Calculations on Li2SnI4 [C2/m] with PBEsol yield a directionally averaged hole effective mass (harmonic mean) of 0.533 m0.
Calculations on ZnAg2SiS4 [Pc] (-3% uniaxial strain along [001], other dimensions held) with PBEsol yield a minimum optical phonon frequency ω_min at the Γ point (imaginary modes negative) of 33.94 cm^-1.
With r2SCAN+rVV10, we obtain for alpha-PtO2 [P-3m1] a calculated band-gap energy of 1.66 eV. In experiments on PtO2 (P-3m1), the band gap is 1.3 eV (film, optical).
With PBEsol, we obtain for ordered In0.5Al0.5P0.25As0.75 [Fmm2] an average volume per atom of 24.6 Å3/atom.
With PET-OMat-S (machine-learned potential), we obtain for W3VC2Si2 [P3m1] an average volume per atom of 12.6 Å3/atom.
Calculations on ScTi5 [P-62m] with r2SCAN yield an average volume per atom of 18.3 Å3/atom.
Calculations on PdCuBiO [P4/nmm] with LDA (VWN) yield an average DOS within approximately ±0.2 eV of the Fermi level of 0.515 states/eV per atom.
With vdW-DF-C09, we obtain for ordered Zn0.5Cd0.5Se [P-4m2] a calculated smallest valence-to-conduction band gap at the same k-point of 0.850 eV. Experimentally, Zn0.5Cd0.5Se (alloy, F-43m) has a band gap of 2.1 eV (experimental value quoted from Adachi's 2009 compilation).
Calculations on ordered AlP0.75As0.25 [P3m1] with HLE17 yield a directionally averaged hole effective mass (harmonic mean) of 0.434 m0.
Calculations on Ca3BPO3 [P63/mmc] with PBEsol+D3(BJ) (remark: doubtful) yield a conduction-band effective mass of 0.98 m0.
With PBEsol+D3(BJ), we obtain for Zn4AsPN6 [Cm] (-1% biaxial strain in the (010) plane) an average volume per atom of 10.6 Å3/atom.
With LDA, we obtain for GaZnY [P63mc] a formation energy from the elements of -0.66 eV/atom.